Computed values

| Crystal | Symmetry | Theory | Remark | Single-crystal elastic constant C33 [GPa] | Single-crystal elastic constant C44 [GPa] | Single-crystal elastic constant C66 [GPa] | measured |
|---|---|---|---|---|---|---|---|
| rock-salt EuSe | Fm-3m | PBEsol | - | 139 | 23.6 | 23.6 | C44 = 22.8 GPa (cubic, 77 K) |
| sillenite-type Bi$_{12}$GeO$_{20}$ | - | BLYP | - | 83.4 | 14.2 | 14.2 | C44 = 25.5 GPa (single crystal, constant electric field) |
| Nb$_2$CAs MAX phase | - | vdW-DF-cx | - | 356 | 180 | 116 | - |
| MnCsBr$_3$ | P6$_3$/mmc | r2SCAN | - | 41.4 | 3.3 | 9.0 | C33 = 39.3 GPa (single crystal, 298 K, ultrasonic phase comparison), C44 = 2.9 GPa (single crystal, 298 K, ultrasonic phase comparison) |
| rock salt LiI | - | revPBE+D3 | - | 53.7 | 18.4 | 18.4 | C44 = 13.5 GPa (rock salt, single crystal) |
| spinel-type K$_2$CdC$_4$N$_4$ | - | rev-vdW-DF2 | - | 21.4 | 2.1 | 2.1 | - |
| 2H-MoSe2 | P63/mmc | LDA | - | 52.4 | 20.4 | 75.5 | C33 = 54.9 GPa (femtosecond pump-probe), C44 = 17.75 GPa (Raman spectroscopy), C66 = 71 GPa (single crystal, micro-Brillouin light scattering) |
| C | Fd-3m | PBE | - | 1051 | 558 | 558 | C44 = 577.4 GPa (cubic, 298 K) |
| cubic perovskite MnTlCl$_3$ | - | LDA | - | 81.6 | 19.5 | 19.5 | - |
| C14 TiCr2 | P63/mmc | optB88-vdW | - | 290 | 49.5 | 81.5 | - |
| Be4B | P4/nmm | r²SCAN+rVV10 | - | 326 | 183 | 117 | - |
| monazite EuPO$_4$ | - | HSEsol | - | 208 | 62.3 | 57.8 | - |
| dolomite (CaMgC$_2$O$_6$) | - | PBE0 | - | 114 | 40.7 | 68.3 | C33 = 115 GPa (Brillouin scattering), C44 = 39.8 GPa (dolomite, 298 K) |
| TmZn | Pm-3m | PBE | - | 96.3 | 47.7 | 47.7 | C44 = 52.2 GPa (300 K) |
| ZrB$_{12}$ | Fm-3m | rVV10 | - | 432 | 253 | 253 | C44 = 265 GPa (low-temperature measurement) |
| galena (PbS) | Fm-3m | vdW-DF-cx | - | 152 | 18.8 | 18.8 | C44 = 24.8 GPa (cubic) |
| cubic TiSrO$_3$ | - | AM05 | - | 340 | 114 | 114 | C44 = 123.6 GPa (single crystal, 293 K, ultrasonic) |
| KF | Fm-3m | PBE | - | 58.9 | 13.6 | 13.6 | C44 = 12.32 GPa (cubic, single crystal, 295 K) |
| Ag | Fm-3m | MS2 | - | 144 | 55.3 | 55.3 | C44 = 45.4 GPa (cubic, 298 K) |
| rock-salt SrTe | Fm-3m | r²SCAN0 | - | 84.3 | 16.9 | 16.9 | - |
| rhombohedral V$_2$O$_3$ | - | revPBE | - | 327 | 122 | 81.6 | C33 = 332 GPa (trigonal, single crystal, 293 K, ultrasonic), C44 = 80 GPa (trigonal, single crystal, 293 K, ultrasonic) |
| cubic AlP | - | vdW-DF2 | - | 122 | 63.7 | 63.7 | - |
| B1 LiF | - | revPBE+D3 | - | 133 | 63.6 | 63.6 | C44 = 63.5 GPa (293 K) |
| dimorphite (As$_4$S$_3$) | - | HSE06+D3 | - | 20.5 | 11.3 | 9.6 | - |
| rock salt YbS | - | rev-vdW-DF2 | - | 186 | 39.0 | 39.0 | - |
| half-Heusler CoTiSb | - | r²SCANh | - | 305 | 78.5 | 78.5 | - |
| BiAgCs$_2$Cl$_6$ double perovskite | - | rev-vdW-DF2 | - | 48.0 | 8.4 | 8.4 | C44 = 8.6 GPa (give or take 1, at 293 K, by Brillouin light scattering, on a single crystal) |
| hexagonal close-packed Re | - | HSE06+D3 | - | 817 | 173 | 223 | C33 = 683.5 GPa (hexagonal, single crystal, 298 K), C44 = 162.5 GPa (single crystal, 300 K), C66 = 171.4 GPa (hexagonal, single crystal, 298 K) |
| hcp Tb | P63/mmc | PBE | - | 80.4 | 22.6 | 23.6 | C33 = 74.39 GPa (α, close-packed hexagonal, single crystal, 300 K), C44 = 21.4 GPa (single crystal, 295 K, ultrasonic pulse superposition) |
| Ce7Ni3 | P63mc | PBE+D3 | it relaxed far from the starting structure | 92.4 | 17.1 | 15.1 | - |
| face-centered cubic Pb | - | HSE06+D3 | - | 62.4 | 23.2 | 23.2 | C44 = 14 GPa (single crystal, 298 K) |
| β-GaS | - | r²SCAN0 | - | 16.0 | 4.7 | 46.5 | C33 = 36 GPa, C44 = 8 GPa (295 K, ultrasound), C66 = 44.3 GPa (Brillouin scattering by Polian et al.) |